hexagonal Mn2Al (space group P-62m, No. 189)
functional: PBEsol+DMFT
largest persistent d-electron local moment in the paramagnet: 1.763 μB
largest unscreened (instantaneous) d-shell local moment: 2.594 μB
quasiparticle mass enhancement factor m*/mb: 3.797

tetragonal MnFeS2 (space group P-4m2, No. 115)
functional: rev-vdW-DF2
remark: doubtful
heat of formation: -0.61 eV/atom

tetragonal AuHg2GaTe4 (space group I-4, No. 82)
functional: GGA-PBEsol
mass density: 7.650 g/cm3
average nearest-neighbor distance: 2.702 Å
cell parameter a: 6.364 Å
unit-cell parameter c: 12.63 Å
mean distance between the gold site and the 4 closest atoms: 2.696 Å

rhombohedral Cr3Te4 (space group R-3, No. 148), on the lattice of Cr3Se4
functional: GGA-PBEsol
remark: doubtful: the average over energy may be far from the value at the Fermi level itself, and can even change the other way
DOS near EF (about ±0.4 eV): 0.601 states/eV per atom

tetragonal NaPbSeF (space group P4/nmm, No. 129)
functional: GGA-PBEsol
remark: doubtful: the cell is unstable against strain in DFT
C11: 78.03 GPa
C12: 34.66 GPa
C13: 34.28 GPa
C33: 61.69 GPa
C44: -15.33 GPa
Voigt–Reuss–Hill shear modulus: 11.57 GPa

monoclinic Ga4Al4As6BiSb (space group Pm, No. 6)
functional: GGA-PBEsol
volume per atom: 24.6 A^3/atom

Na2Se (space group P63/mmc)
functional: r²SCAN
volume per atom: 22.5 A^3/atom
expt.: Na2Se (Fm-3m): volume 26.31 Å³/atom (diffraction)

hexagonal Sc6RuSe2 (space group P-62m, No. 189)
functional: GGA-PBEsol
volume per atom: 19.3 A^3/atom

V3Se (space group I-42m), on the lattice of V3S
functional: r2SCAN+D3(BJ)-ATM
DOS near EF (about ±0.4 eV): 0.771 states/eV per atom

PdCu2Sn4 (space group R-3m)
functional: PET-OMat-S (machine-learned potential)
C44: 29.17 GPa
Poisson's ratio (Voigt–Reuss–Hill average): 0.369
aggregate compressional wave velocity VP: 3.697 km s⁻¹
polycrystalline transverse sound velocity: 1.686 km s⁻¹
Debye temperature ΘD from the average sound velocity: 205.0 K

TaNbPdS6 (space group Cm)
functional: r2SCAN+rVV10
volume per atom: 19.5 A^3/atom

Sc2VAsO8 (space group Amm2)
functional: optB88-vdW
calculated Eg: 3.29 eV